The (100) surface of C15 NaPt2 (Fd-3m) was studied in r2SCAN, where its surface energy per unit area equals 1.41 J/m^2.
Hf4NbScSi4 (100) (No. 83) was studied in r2SCAN, where its work function φ equals 3.53 eV.
Co2Ga3La3 (100) (No. 12) (non-spin-polarized) was studied in r2SCAN, where its surface energy per unit area equals 0.74 J/m^2.
Within r²SCAN+rVV10, HISSr (No. 11) is found to have a formation energy of -1.41 eV/atom.
Within r2SCAN, Fe3GaSn2 (No. 191) is found to have a maximum on-site magnetic moment of 2.47 μB, a magnetization of 0.00 T, a magnitude of the spin polarization at the Fermi level of 0.00 % and an E(lowest non-FM order) − E(FM) of -15 meV per magnetic atom.
HfMg (No. 129) was studied in optB86b-vdW, where its Hf d partial density of states at the Fermi level equals 0.67 per eV per Hf atom.
ScMn6AlGe5 (P-6m2) (double counting: fixed, kelvin: 600) was studied in r²SCAN+DMFT at 600 K with a fixed double counting, where its magnetic-ion character at the poorer band edge in DMFT, set to 0 if gapless or if a wide band determines the gap equals 0.00 %.
YMgNi4 (F-43m) was studied in r2SCAN, where its bulk modulus B equals 133 GPa.
Cu2S3SiTeZn (No. 1) was studied in HSE06, where its calculated energy gap equals 2.32 eV.
Within r2SCAN, Be3Co (No. 225) is found to have a shear elastic modulus of 93 GPa and a modulus of elasticity in tension of 233 GPa.
Within r2SCAN, Ba3In2Pd (102) (No. 62) is found to have a work function φ of 2.49 eV.
FeO6PtSr2 (No. 148) was studied in HSE06, where its formation energy equals -1.78 eV/atom.
cristobalite O2Si (No. 92) was studied in r2SCAN, where its net magnetization equals 0.00 Bohr magnetons per atom.
GeMnPd (No. 189) was studied in r2SCAN, where its maximum on-site magnetic moment equals 3.90 μB, its magnetization equals 0.92 T, its magnitude of the spin polarization at the Fermi level equals 1 % and its E(lowest non-FM order) − E(FM) equals 9.1 meV per magnetic atom. As measured, GeMnPd (P-62m) has a net moment of 1.17 μB/atom (at 6 K).
Within r²SCAN+rVV10, AlIn2PS3 (No. 8) is found to have a formation energy of -0.74 eV/atom.
Ba2CdTe3 (Pnma) was studied in HSE06, where its calculated smallest direct gap equals 2.17 eV.